DFT results

- WHf2MoSe8 [Pmm2, No. 25]: rev-vdW-DF2 calculated energy band gap 0.00 eV
- ordered Ge0.5Si2.5P4 [Pm, No. 6]: PBE average distance d_avg from P to the 3 nearest atoms 2.281 angstrom
- Mo3Ni [Pm-3m, No. 221], (111) slab, 6.6 Å thick film: EAM (force field) surface energy γ 1.73 J m-2
- Sn3S2Se4 [Cm, No. 8], 2D sheet, 2-layer stack: LDA cleaving energy 0.21 J m-2
- ordered Hf0.5Zr0.5N [R-3m, No. 166], Pb substitutional on Zr, on 1 of 7 sublattice sites: PBE (remark: doubtful: it includes the strain energy of another functional's geometry) substitution energy 6.71 eV
- Mg2SnSiN4 [I-4]: LDA calculated energy band gap 2.35 eV
- InGaSeS, 2D sheet: HSE06 (remark: doubtful: it includes the strain energy of another functional's geometry) enthalpy of mixing from the two-dimensional end members InGaS2 and InGaSe2 of the same structure type 3.203 meV per atom
- In3GaTeSe3 [P3m1, No. 156], neutral Se vacancy (site 3 of 3), 32-site supercell: PBE+D3(BJ) average displacement of first-nearest-neighbor atoms away from the defect site -0.288 angstrom, maximum atomic displacement in the host lattice 0.294 angstrom
- MoTe4Br, 2D sheet: HSE06@PBE E_vac − E_VBM 5.30 eV
- Al2PAs [R3m], (11-20) surface, 4.0 Å film: LDA (remark: doubtful: it includes the strain energy of another functional's geometry) surface energy γ 0.81 J m-2
- Cu2InAlO4 [C2/m]: PBE lattice parameter a 11.65 angstrom, lattice constant b 3.097 angstrom, c 5.490 angstrom, ρ_calc 5.640 g/cm³, mean nearest-neighbour distance 1.912 angstrom, β (conventional cell) 98.23 °
- MgO, (001) slab, 12.6 Å thick film: PBEsol calculated minimum vertical band gap 3.688 eV; vs lab value: bulk MgO (Fm-3m): band gap 7.8 eV